DFT results

* rhombohedral BiFeO3 (R3c): LMBJ net magnetization 0.00 μB per atom [observed: BiFeO3 (perovskite): saturation moment per atom = 0.01 μB (in a saturating field, 5 K, weak ferromagnetism of canted antiferromagnet, epitaxial film, SQUID magnetometry)]
* NiTeMoO6 (P21212): r2SCAN (remark: not the ground state; doubtful: it includes the strain energy of another functional's geometry) ΔHf -1.55 eV per atom
* CsLiZrF6 (P312), (0001) plane strained biaxially by +1.5%: revTPSS hole effective mass (harmonic mean over directions) 2.804 m0
* Ag2Al (Cmmm), under uniaxial strain of +1% in the [010] direction: PBEsol DOS within ~0.2 eV of EF 0.255 states/eV per atom
* beta-indium(II) selenide, under 0.5 GPa: LDA (VWN) calculated Eg (direct) 0.239 eV [observed: InSe (P63/mmc) at ambient pressure: band gap = 1.34 eV (single crystal, 17 K, optical absorption edge)]
* Ge3Si5 (Fmm2): LDA (remark: doubtful: it includes the strain energy of another functional's geometry) ΔHf 0.01 eV per atom
* SrLa3Mg4 (P4/mmm): PBEsol+SOC DOS within ~0.2 eV of EF 1.028 states/eV per atom
* Li2Al2SiS6 (Cc), in the unit cell of Li2Ga2SiS6: r²SCANh calculated band gap Eg 4.09 eV